Task: estimate the BLYP result for the (11-20) Li2BiNbO6 surface in R-3, #148 (t_film = 10.5 Å).
Answer: electron affinity 6.1 eV

Task: estimate the GGA-PBE result for Li2PbO3 in C2/c, #15.
Answer: density 6.694 g/cm³, mean distance to the nearest neighbour 2.167 Å, lattice constant a 5.497 Å, lattice constant b 9.379 Å, lattice constant c 5.552 Å and β of the conventional cell 111.1 °
Experimentally, Li2PbO3 (C2/c) has a = 5.45, b = 9.26, c = 5.48 Å (on the paper's own axes).